GW (G₀W₀@PBE) predicts that SnGeO4 (space group P-3m1) has a calculated minimum vertical band gap of 2.818 eV.
PBE gives Sr2InNbO6 (space group P4/mmm) a calculated minimum vertical band gap of 1.851 eV.
HSE06 predicts that orthorhombic mercuric oxide has a calculated minimum vertical band gap of 2.713 eV.
HSE06@PBE predicts that In2GaAl2N5 (space group Cm) has a calculated minimum vertical band gap of 2.152 eV.
HSE06@PBE predicts that In3GaTe2Se2 (space group P3m1) (+1.6% isotropic strain within the (0001) plane) (remark: doubtful: a single step from semilocal orbitals may not be sound here) has a calculated minimum vertical band gap of 0.308 eV.
PBE predicts that tantalum pentoxide (space group Pmm2) has a calculated minimum vertical band gap of 2.763 eV. Measurements on Ta2O5 (Amm2) find a band gap of 4.0 eV (powder, diffuse reflectance).
PBEsol gives ScGa2Al3N6 (space group Cm) a calculated minimum vertical band gap of 3.132 eV.
revPBE gives BeSO4 (space group I-4) a calculated minimum vertical band gap of 7.274 eV.
WC predicts that galena (lead sulfide) (space group Fm-3m) (-1.5% isotropic strain within the (001) plane) has a calculated minimum vertical band gap of 0.270 eV. As measured, unstrained PbS (rocksalt, Fm-3m) has a smallest direct gap of 0.41 eV (300 K).
PBEsol gives GaCdInO4 (space group R3m) (under an applied pressure of 7.5 GPa) a calculated minimum vertical band gap of 0.806 eV.
HSE06@PBE gives MoO2Br2 (space group Cc) a calculated minimum vertical band gap of 2.317 eV.
HSEsol predicts that InGaPAs (space group R3m) has a calculated minimum vertical band gap of 0.616 eV.
GW (G₀W₀@PBE) predicts that RbLiS2 (space group P3m1) has a calculated minimum vertical band gap of 3.107 eV.
PBE0 predicts that alpha-cadmium indium selenide (under uniaxial strain of -3.6% in the [100] direction) has a calculated minimum vertical band gap of 2.465 eV. Experiment gives unstrained CdIn2Se4 (α, P-42m) a smallest direct gap of 1.64 eV (optical absorption).
LDA predicts that paraelectric LiNbO3 (space group R-3c) has a calculated minimum vertical band gap of 2.627 eV. When LiNbO3 (R3c) is measured, the smallest direct gap is 4.12 eV (optical absorption).
PBE gives Zn2SeTe (space group P3m1) (sheared by +1.5% between the [11-20] and [1-100] axes) a calculated minimum vertical band gap of 0.402 eV. In the lab, unstrained ZnSe0.5Te0.5 (alloy, F-43m) shows a band gap of 2.12 eV.
r²SCAN0 predicts that RbMg4ScAs4 (space group P2/m) has a calculated minimum vertical band gap of 2.152 eV.
HSE06@PBE predicts that GaIn3O6 (space group Pm) (under uniaxial strain of +2% in the [100] direction) has a calculated minimum vertical band gap of 2.567 eV.
PBEsol predicts that La3Ti2N3O4 (space group I-4m2) (under an applied pressure of 8 GPa) has a calculated minimum vertical band gap of 0.914 eV.
GW (G₀W₀@PBE) gives HfZrN2F2 (space group P-4m2) (under uniaxial strain of +2% in the [110] direction) a calculated minimum vertical band gap of 4.829 eV.
HSE06 gives SiGe (space group Cm) a calculated minimum vertical band gap of 1.618 eV.
B3LYP gives alpha-gallium nitride a calculated minimum vertical band gap of 3.179 eV. In experiments on GaN (P63mc), the band gap is 3.39 eV (2H, direct).
HSE03 predicts that Ga2AlP2As (space group Imm2) has a calculated minimum vertical band gap of 2.323 eV.
GW (G₀W₀@PBE) predicts that InAlP2 (space group P-4m2) (under uniaxial strain of +2.4% in the [001] direction) has a calculated minimum vertical band gap of 2.397 eV. As measured, Al0.5In0.5P (alloy, F-43m) has a smallest direct gap of 2.61 eV (film, 6e+17 carriers per cm³, p-type cladding layer in laser structure, photoreflectance).
PBE0 gives In3AlSb4 (space group Pmm2) a calculated minimum vertical band gap of 1.463 eV.
HSE06@PBE gives perovskite barium stannate (under uniaxial strain of +1% in the [001] direction) a calculated minimum vertical band gap of 2.869 eV. As measured, unstrained BaSnO3 (cubic perovskite, Pm-3m) has a smallest direct gap of 3.57 eV (single crystal, 300 K, STEM-EELS).
r2SCAN predicts that HfSnSi2O8 (space group P3) (under an applied pressure of 4 GPa) has a calculated minimum vertical band gap of 4.237 eV.
HSE06 predicts that Cd5HgS3Te3 (space group P3m1) (+2% biaxial strain in the (11-20) plane) (remark: doubtful: the step to a band edge, which was taken from another method's bands, may not hold here) has a calculated minimum vertical band gap of 0.242 eV.
PBE0 gives Mg2SnSiO6 (space group R3) (-1.5% isotropic strain within the (0001) plane) a calculated minimum vertical band gap of 6.116 eV.
PBE0 predicts that zinc-blende boron phosphide (-4.5% biaxial strain parallel to (111), zero out-of-plane strain) has a calculated minimum vertical band gap of 4.368 eV. In experiments on BP (F-43m), the smallest direct gap is 4.25 eV (film, photo- and electroreflectance).
LDA gives GeSi3O8 (space group P2/m) a calculated minimum vertical band gap of 3.939 eV.
PBEsol+D3(BJ) gives antifluorite rubidium selenide (+0.8% isotropic strain within the (110) plane) a calculated minimum vertical band gap of 1.954 eV.